First-principles data

With DFT-r2SCAN, we obtain for Mn3Co11Si2 (Pm-3m, No. 221) a density of 8.01 g/cm³, a cohesive energy Ec of 4.63 eV atom⁻¹ and an electronic density of states at the Fermi level N(EF) of 0.62 per eV per atom.

Calculations on NiFeBr4 (P21, No. 4) with r2SCAN+U+rVV10 yield an energy change from FM to the most stable non-FM ordering of -2 meV per magnetic atom.

With DFT-PBE, we obtain for NaBeB6 (R-3m, No. 166) a calculated energy gap of 0.00 eV.

Calculations on Pr3Zr2Sb3 (P4/mmm, No. 123) with r2SCAN+rVV10 (remark: 4f moments left out) yield a net magnetization of 0.00 μ_B/atom.

Calculations on Sr3SbI3 (Pm-3m, No. 221) with r2SCAN+rVV10 yield a density of 4.35 g/cm³, an energy relative to competing phases of 9 meV per atom and a cohesive energy Ec of 3.61 eV atom⁻¹.

With DFT-r2SCAN, we obtain for ZrTaN3 (R-3, No. 148) a density of 8.56 g/cm³ and a cohesive energy Ec of 7.07 eV atom⁻¹.

With r2SCAN+rVV10, we obtain for cesium tetraiodocadmate (P4/nbm, No. 125) a calculated energy gap of 3.14 eV.

With DFT-r2SCAN, we obtain for Nb2VRe (Fm-3m) a shear elastic modulus of 77.9 GPa and a tensile modulus of 208 GPa.

Calculations on BaHg3Se4 (I222, No. 23) with r2SCAN+rVV10 yield a formation enthalpy of -0.80 eV atom⁻¹.

With r2SCAN+U, we obtain for iron(II,III) oxide (I41/amd, No. 141) a cell volume per atom of 10.9 Å³ per atom. Experiment gives Fe3O4 (Fd-3m) a volume of 10.53 Å³/atom (8 K, diffraction).

With DFT-r2SCAN, we obtain for CaFe2O4-type strontium yttrium oxide a net magnetization of 0.00 μ_B/atom.

Calculations on KTiBr5 (R32, No. 155) with r2SCAN+rVV10 yield a formation enthalpy of -1.51 eV atom⁻¹.